Computed values

With r²SCAN, we obtain for Cu3Au-type InPt3 a calculated Eg of 0.00 eV. When it is measured, the band gap is 0 eV (Cu3Au type, a metal, no gap).

With r²SCAN, we obtain for Nd2Rh3CuGe4 (space group C222) an E_f of -0.84 eV atom⁻¹.

Calculations on tetragonal CuKCs3Cl5 (space group P4mm) with rev-vdW-DF2 yield a density of 3.43 g/cm^3.

With r²SCAN, we obtain for tetragonal InCu2Lu2 (space group P4/mbm) a density of 10.00 g/cm^3, a formation energy with respect to competing phases of -40 meV/atom, a cohesive energy Ec of 4.20 eV atom⁻¹ and a total DOS at the Fermi energy of 0.68 per eV per atom.

With our DFT code (PBEsol), we obtain for Si: the Si(001) surface with 1 P and 1 H added, and 3 Si removed, structure 25076d an energy referenced to the starting point of -2.07 eV.

Calculations on tetragonal IrOsLaP2 (space group P4/nmm) with r²SCAN yield an E_f of -1.03 eV atom⁻¹.

Calculations on tetragonal CuTlO (space group I-4m2) with r²SCAN yield an ε∞ (r2SCAN) of 9.22.

Calculations on Cr2N (space group P-31m) (compare: mixture) with LDA yield a LDA equilibrium volume of 9.12 Å³/atom, an E_f (LDA) of -0.682 eV atom⁻¹ and a maximum local magnetic moment (LDA) of 0.00 μ_B. In experiments on Cr2N (P-31m), the volume is 9.97 Å³/atom (diffraction) and the formation enthalpy is -114 kJ/mol (298 K).

With r²SCAN, we obtain for rhombohedral AgTmO2 (space group R-3m) an atomic volume of 15.7 Å³/atom.

Calculations on triclinic InBeF5 (space group P-1) with r2SCAN+rVV10 yield an atomic volume of 13.5 Å³/atom.

Calculations on Cu2HfBr6 (space group C2/m) with HSE06 yield a calculated direct gap Eg^dir of 3.25 eV.

Calculations on cubic Ir2YLu (space group Fm-3m) with r²SCAN yield an E_f of -0.93 eV atom⁻¹.

With r²SCAN, we obtain for hexagonal Be71W (space group P-62m) a density of 2.34 g/cm^3, a cohesive energy Ec of 3.82 eV atom⁻¹ and a total DOS at the Fermi energy of 0.138 per eV per atom.

Calculations on Ba4Pd5P3 (space group P1) with r²SCAN yield a density of 6.26 g/cm^3, a formation energy with respect to competing phases of 75 meV/atom, a cohesive energy Ec of 4.15 eV atom⁻¹ and a total DOS at the Fermi energy of 0.48 per eV per atom.

Calculations on Ge-doped Al30Ga18N48 under +1% strain with VASP (PBEsol, Makov-Payne) yield a (+/−) transition level depth of -0.354 eV and a correlation energy (U) of 0.801 eV.

Calculations on cubic cobalt(II) oxide (space group Fm-3m) with r2SCAN+U yield a magnetization of 0.00 T and a lowest energy among non-FM spin configurations, referenced to FM of -69 meV per magnetic atom.

With HSE06+D3, we obtain for hexagonal AlB2N3 (space group P-62m) an E_f of -1.06 eV atom⁻¹.

With rev-vdW-DF2, we obtain for monoclinic SnPdF8 (space group C2/m) a density of 4.72 g/cm^3 and a formation energy with respect to competing phases of 49 meV/atom.

With r2SCAN+rVV10, we obtain for a (001) slab of tetragonal Y2O2Te (yttrium oxytelluride) (space group I4/mmm) a surface energy of 0.89 J/m^2.

Calculations on hexagonal MnScAs (space group P-62m) with r²SCAN yield a ΔE for the lowest-energy site swap of two unlike atoms of 1.59 eV.

Calculations on GaN: GaN with 2 C added and 1 N removed, structure 226abb with our DFT code (PBEsol) yield an energy referenced to the starting point of 0.69 eV.

With HSE06, we obtain for NaRh2ZnAs (space group I4/mmm) a calculated Eg of 0.00 eV.

Calculations on tetragonal Pd8Zr4Y3 (space group I4/mmm) with r²SCAN yield a density of 8.43 g/cm^3, a formation energy with respect to competing phases of 38 meV/atom, a cohesive energy Ec of 5.29 eV atom⁻¹ and a total DOS at the Fermi energy of 0.55 per eV per atom.

Calculations on tetragonal Ga10ScLu5O24 (space group I4_122) with r²SCAN yield an E_f of -2.77 eV atom⁻¹.